DFT results

We ran rigid-ion Morse (force field) on a (001)-oriented surface of Mg₂ZnO₃ (Immm) (18.2 Å slab) and found that its E_surf is 1.99 J/m^2. We ran r²SCAN on Sc4AlGaN6 (C2/m) and found that its average volume per atom is 10.6 Å³/atom. We ran r²SCAN on a (110)-oriented surface of InSb (6.9 Å slab) and found that its electron affinity χ is 4.35 eV. In the lab, the (110) surface of InSb (F-43m) shows an electron affinity of 4.59 eV (single crystal, (110) face, photoelectric threshold minus gap). We ran GGA-PBEsol on a (101̄0)-oriented surface of MoN (P6₃/mmc) (12.3 Å slab) and found that its nearest-neighbor distance averaged over all atoms is 2.116 Å, its extent of the slab's atomic coordinates along the surface normal is 11.21 Å and its shortest interatomic distance is 2.081 Å. We ran GGA-PBEsol on a thin (010)-oriented layer of Y₃Sc₂InN₆ (film thickness ca. 7 Å, Miller indices {110} in the underlying tetragonal lattice, La substitution at the outermost Y positions) and found that its electron affinity χ is 1.65 eV. We ran GGA-PBEsol on CaMg₂Sb₂ (P3̄m1) and found that its average volume per atom is 27.8 Å³/atom. Measurements on CaMg2Sb2 (P-3m1) find a volume of 28.51 Å³/atom (diffraction). We ran HSE06@PBE on a (100)-oriented surface of In₂GaN₃ (Cmc2₁) (10.4 Å slab) and found that its electron affinity χ is 4.61 eV. When Hg₂AsI (R3m) is calculated with LDA, the mean density of states in a window of roughly ±0.2 eV centred on EF is 0.101 states/eV per atom. When the (010) surface of Al2GeSiO7 (Cm) (3.9 Å film) is calculated with PBE+D3(BJ), the IP is 5.69 eV. When the (110) surface of TiTaSi4 (F222) (8.3 Å film) is calculated with rSCAN, the computed electronic band gap is 0.00 eV. When Ti₂ZrTaGe₄Si₄ (C222) is calculated with GGA-PBEsol, the average volume per atom is 15.3 Å³/atom. We ran LDA on Ga₂PAs (R3m) and found that its lattice parameter a is 3.887 Å and its c lattice constant is 38.08 Å.